Simulation summary

Ag2In2Si (Cm, #8)
functional: AM05
remark: doubtful: the k-mesh, or the interpolation on it, may be too coarse
density of states within about 0.2 eV of the Fermi energy: 0.364 states/eV per atom

LiZnH2 (P4/mmm, #123), cell parameters taken from AgZnH2
functional: PBEsol
density of states within about 0.2 eV of the Fermi energy: 0.198 states/eV per atom
mean carrier speed at the Fermi energy: 8.909 10⁵ m/s

Ba2CuO3 (Immm)
functional: AM05
density of states within about 0.2 eV of the Fermi energy: 0.117 states/eV per atom

TiPtS4 (P-3m1, #164)
functional: PBE+D3(BJ)
density of states within about 0.2 eV of the Fermi energy: 0.201 states/eV per atom
Hill-averaged shear modulus G_H: 35.96 GPa
VRH-averaged elastic modulus E: 86.61 GPa
elastic stiffness coefficient c11: 164.1 GPa
elastic stiffness coefficient c12: 44.54 GPa
elastic stiffness coefficient c13: 19.43 GPa

Ru3Pt (Pmm2)
functional: LDA
density of states within about 0.2 eV of the Fermi energy: 1.005 states/eV per atom
mean carrier speed at the Fermi energy: 4.060 10⁵ m/s

CaCdZn (Ima2, #46), biaxially strained by -3% in the (001) plane
functional: PBE
density of states within about 0.2 eV of the Fermi energy: 0.540 states/eV per atom
average in-plane stress (σ_xx + σ_yy)/2 (tensile > 0): -3.075 GPa

WPtS2Se2 (C2/m, #12)
functional: r2SCAN+rVV10
density of states within about 0.2 eV of the Fermi energy: 0.448 states/eV per atom

TiReS3Se (P3m1, #156)
functional: PBE+D3(BJ)
density of states within about 0.2 eV of the Fermi energy: 0.655 states/eV per atom
spin polarization near the Fermi level: 46.41 %
largest local magnetic moment (spin contribution): 0.343 μB

RuIr (R-3m, #166)
functional: PBEsol
density of states within about 0.2 eV of the Fermi energy: 0.891 states/eV per atom
mean carrier speed at the Fermi energy: 7.050 10⁵ m/s

TiCoPdSn (F-43m), at 15 GPa
functional: rev-vdW-DF2
density of states within about 0.2 eV of the Fermi energy: 0.917 states/eV per atom
mean carrier speed at the Fermi energy: 2.359 10⁵ m/s

Hf2TiMoC4 (C2/m, #12), -1.5% [010] uniaxial strain, lateral dimensions fixed
functional: WC
density of states within about 0.2 eV of the Fermi energy: 0.347 states/eV per atom

Nb2AgCu (P4mm, #99)
functional: PBE
density of states within about 0.2 eV of the Fermi energy: 0.871 states/eV per atom
mean carrier speed at the Fermi energy: 3.506 10⁵ m/s

alpha-Sn
functional: PBEsol
density of states within about 0.2 eV of the Fermi energy: 0.064 states/eV per atom
Hill-averaged shear modulus G_H: 22.01 GPa
VRH-averaged elastic modulus E: 56.32 GPa
elastic stiffness coefficient c11: 63.30 GPa
elastic stiffness coefficient c12: 32.14 GPa
elastic stiffness coefficient c44: 27.75 GPa
experiment: C11 69 GPa (semiconducting form), C12 29.3 GPa (gray tin, 300 K), C44 32 GPa (inelastic neutron scattering data); Sn (I41/amd): Young's modulus 50 GPa (293 K, annealed); Sn (body-centred tetragonal, I41/amd): shear modulus 19 GPa

SrNiOTe (Cmcm, #63), at 2 GPa
functional: PBEsol
remark: doubtful: the average over energy may be far from the value at the Fermi level itself, and can even change the other way
density of states within about 0.2 eV of the Fermi energy: 0.360 states/eV per atom

TaVC2 (P4/mmm, #123)
functional: PBE
density of states within about 0.2 eV of the Fermi energy: 0.490 states/eV per atom
mean carrier speed at the Fermi energy: 5.295 10⁵ m/s

NiAl (R-3m, #166), biaxially strained by +1.6% in the (0001) plane
functional: r²SCAN
density of states within about 0.2 eV of the Fermi energy: 0.371 states/eV per atom
mean carrier speed at the Fermi energy: 6.764 10⁵ m/s
strain energy: 5.842 meV per atom
average in-plane stress (σ_xx + σ_yy)/2 (tensile > 0): 4.669 GPa

VMoS2Se2 (P-6m2, #187)
functional: PBE+D3(BJ)
density of states within about 0.2 eV of the Fermi energy: 0.240 states/eV per atom
spin polarization near the Fermi level: -6.80 %
largest local magnetic moment (spin contribution): 0.791 μB

Tl2Ga2SbBi3 (Pm), -3.6% biaxial strain in the (001) plane
functional: PBEsol
density of states within about 0.2 eV of the Fermi energy: 0.481 states/eV per atom
strain energy: 7.213 meV per atom
average in-plane stress (σ_xx + σ_yy)/2 (tensile > 0): -0.668 GPa

AgIn2Sn2 (I4/mmm, #139), +1% [110] uniaxial strain
functional: LDA
density of states within about 0.2 eV of the Fermi energy: 0.398 states/eV per atom

HfTaN2 (P-6m2)
functional: PBEsol
density of states within about 0.2 eV of the Fermi energy: 0.453 states/eV per atom
mean carrier speed at the Fermi energy: 3.718 10⁵ m/s

Pb2FeTaO6 (P4/mmm, #123)
functional: PBEsol
remark: not the ground state
density of states within about 0.2 eV of the Fermi energy: 0.266 states/eV per atom
spin polarization near the Fermi level: -50.99 %
largest local magnetic moment (spin contribution): 3.448 μB
experiment: Pb2FeTaO6 (alloy, R3m): ordered moment 3.08 μB (for Fe, 10 K, neutron powder diffraction)

Al2B2N3P (P3m1, #156)
functional: LDA
density of states within about 0.2 eV of the Fermi energy: 0.213 states/eV per atom

ZrTi3Si4 (Pm, #6)
functional: LDA
density of states within about 0.2 eV of the Fermi energy: 0.324 states/eV per atom

In4NPAs2 (R3m, #160), -4.5% [0001] uniaxial strain, lateral dimensions fixed
functional: LDA
density of states within about 0.2 eV of the Fermi energy: 0.079 states/eV per atom
strain energy: 21.22 meV per atom
uniaxial stress (tension positive): -6.540 GPa

SnReSe4 (P3m1, #156), at 2 GPa
functional: rev-vdW-DF2
density of states within about 0.2 eV of the Fermi energy: 0.499 states/eV per atom
spin polarization near the Fermi level: 55.18 %
largest local magnetic moment (spin contribution): 0.833 μB

GdB6 (Pm-3m)
functional: WC
remark: doubtful
density of states within about 0.2 eV of the Fermi energy: 0.115 states/eV per atom
spin polarization near the Fermi level: 7.77 %

rock-salt HfN
functional: RPBE
density of states within about 0.2 eV of the Fermi energy: 0.317 states/eV per atom
mean carrier speed at the Fermi energy: 10.52 10⁵ m/s
Hill-averaged shear modulus G_H: 149.0 GPa
VRH-averaged elastic modulus E: 374.8 GPa
elastic stiffness coefficient c11: 555.9 GPa
elastic stiffness coefficient c12: 109.4 GPa
experiment: shear modulus 174 GPa (rock salt), Young's modulus 530 GPa (fcc), C11 679 GPa (rock salt), C12 119 GPa (rock salt)

Hg2AsF (P-6m2), +1.5% biaxial strain in the (0001) plane
functional: LAK
density of states within about 0.2 eV of the Fermi energy: 0.270 states/eV per atom
mean carrier speed at the Fermi energy: 6.114 10⁵ m/s

LiTiO2 (R-3m, #166), cell parameters taken from LiAlO2
functional: LDA
density of states within about 0.2 eV of the Fermi energy: 0.339 states/eV per atom
mean carrier speed at the Fermi energy: 4.446 10⁵ m/s

Fe4Co5Ni (P4/mmm), -1.5% uniaxial strain along [100]
functional: PBEsol
density of states within about 0.2 eV of the Fermi energy: 0.874 states/eV per atom
spin polarization near the Fermi level: -65.97 %
largest local magnetic moment (spin contribution): 2.676 μB
strain energy: 1.032 meV per atom
uniaxial stress (tension positive): -2.151 GPa

LuPb2AsS6 (P4/mmm, #123)
functional: PBE
density of states within about 0.2 eV of the Fermi energy: 0.738 states/eV per atom

Zr2N (P42/mnm), on the lattice of Ti2N
functional: rSCAN
density of states within about 0.2 eV of the Fermi energy: 0.487 states/eV per atom